DFT results

When LaLiO2 in No. 166 is calculated with WC (remark: without LO-TO splitting), the highest zone-center phonon is 774 cm⁻¹. When Mo8W in No. 139 (+3.6% biaxial strain in the (100) plane) is calculated with r2SCAN (remark: without LO-TO splitting), the highest zone-center phonon is 257 cm⁻¹. When InCu2 in No. 15 (+1.2% biaxial strain in the (010) plane) is calculated with PBEsol (remark: without LO-TO splitting), the highest zone-center phonon is 204 cm⁻¹. When CuAu-ordered CuInS2 in P-4m2 (+3% biaxial strain in the (110) plane, other dimensions held) is calculated with r2SCAN (remark: without LO-TO splitting), the highest zone-center phonon is 280 cm⁻¹. Measurements on unstrained CuInS2 (I-42d) find a highest zone-centre phonon of 328 cm⁻¹ (infrared spectroscopy).